How well do first-principles methods describe BaGe3 (P63/mmc)?

Superconducting temperature
- calculated, anisotropic Eliashberg theory in PBEsol: 5 K
- calculated, isotropic Eliashberg theory in PBEsol: 4.6 K
- lab: 4 K (P63/mmc)

Lattice constant a
- calculated, PBEsol: 6.747 Å
- lab: 6.829 Å (293 K, powder XRD)

Electron-phonon coupling
- calculated, linear response in PBEsol: 0.9
- lab: 0.71 (polycrystal, by McMillan's formula, McMillan formula)

Band gap
- calculated, PBEsol+D3(BJ): 0.00 eV
- calculated, r²SCAN+rVV10: 0.00 eV
- calculated, r2SCAN: 0.00 eV
- calculated, r²SCAN+D3(BJ): 0.00 eV
- calculated, LDA (VWN): 0.00 eV
- calculated, PBE: 0.00 eV
- calculated, PBEsol: 0.00 eV
- calculated, LDA: 0.00 eV
- lab: 0 eV (a metal, no gap)

Debye temperature
- calculated, r2SCAN: 205 K
- lab: 205 K (polycrystal, calorimetric, normal-state low-temperature heat capacity)

Lattice constant c
- calculated, PBEsol: 5.074 Å
- lab: 5.03 Å (293 K, powder XRD)